Calculated properties

Within AM05, defect chalcopyrite zinc gallium sulfide ((001) in-plane biaxial strain of -1%) is found to have a volume of 20.5 Å³/atom.
Zn₄CuEu (Cmmm) was studied in PBE+U, where its volume equals 18.8 Å³/atom.
Bi₄Pt₃La₃ (I4̄3d) was studied in PET-MAD-S 1.6 (machine-learned potential), where its volume equals 26.4 Å³/atom.
NiCoFe₂ (P4mm) (+1.5% axial strain in the [110] direction) was studied in DFT (PBEsol), where its volume equals 11.0 Å³/atom.
Pt₃NiGeSi₃ (Pm) ((010) in-plane biaxial strain of -2.4%) was studied in PET-OMat-S (machine-learned potential), where its volume equals 14.7 Å³/atom.
CrTaC2 (P4/mmm) was studied in DFT (PBE), where its volume equals 10.3 Å³/atom.
Within DFT (PBE), stishovite (silicon dioxide) is found to have a volume of 8.0 Å³/atom. Experiment gives SiO2 (P42/mnm) a volume of 7.77 Å³/atom (300 K, diffraction).
AgMnCu2F7 (C2/m) was studied in PBE+U, where its volume equals 14.2 Å³/atom.
Within DFT (r2SCAN), Cd₂K₅As₃ (I4/mmm) is found to have a volume of 30.1 Å³/atom.
W2Mo5 (C2/m) (at 2.5 GPa) was studied in EAM (force field), where its volume equals 15.6 Å³/atom.
CsCl-type CoAl was studied in DFT (PBE), where its volume equals 11.6 Å³/atom.
Ga₄PAs₂Sb (P1) (ordering with P1 symmetry, 60% of pairs unlike) was studied in GFN1-xTB (tight binding), where its volume equals 24.7 Å³/atom.
Zn₇MgO₈ (Pm) ((010) in-plane biaxial strain of -0.8%) was studied in PET-OMat-S (machine-learned potential), where its volume equals 12.3 Å³/atom.
Sr3V2O8 (R-3m) was studied in DFT (r2SCAN), where its volume equals 14.1 Å³/atom. In experiments on it, the volume is 14.10 Å³/atom (diffraction).
BiLiK₂Cl₆ (P4/mmm) was studied in PET-OMat-S (machine-learned potential), where its volume equals 31.7 Å³/atom.
rutile vanadium(IV) oxide was studied in DFT (PBEsol), where its volume equals 9.6 Å³/atom. As measured, it has a volume of 9.77 Å³/atom (diffraction).
In₃P₂As (P3m1) was studied in DFT (PBEsol), where its volume equals 26.3 Å³/atom.
Within SevenNet-l3i5 (machine-learned potential), ZnMgSe₂ (P3m1) is found to have a volume of 25.4 Å³/atom.
Within DFT (r2SCAN), Sn₂In₂O₇ (Fd3̄m) is found to have a volume of 12.2 Å³/atom.
Ti₂La₃N₃O₄ (I4̄m2) was studied in SevenNet-l3i5 (machine-learned potential), where its volume equals 13.5 Å³/atom.
Within PET-MAD-S 1.6 (machine-learned potential), Pb₃Si₅ (Cm) is found to have a volume of 25.9 Å³/atom.
SnSi₃O₈ (C2/m) (-1% axial strain in the [010] direction) was studied in DFT (PBE), where its volume equals 9.0 Å³/atom.
CCOC (I4/mmm) was studied in PET-OMAD-S (machine-learned potential), where its volume equals 15.6 Å³/atom. Experiment gives it a volume of 15.99 Å³/atom (diffraction).
Within MACE-MPA-0 (machine-learned potential), NbNiAl2 (I-4m2) is found to have a volume of 14.9 Å³/atom.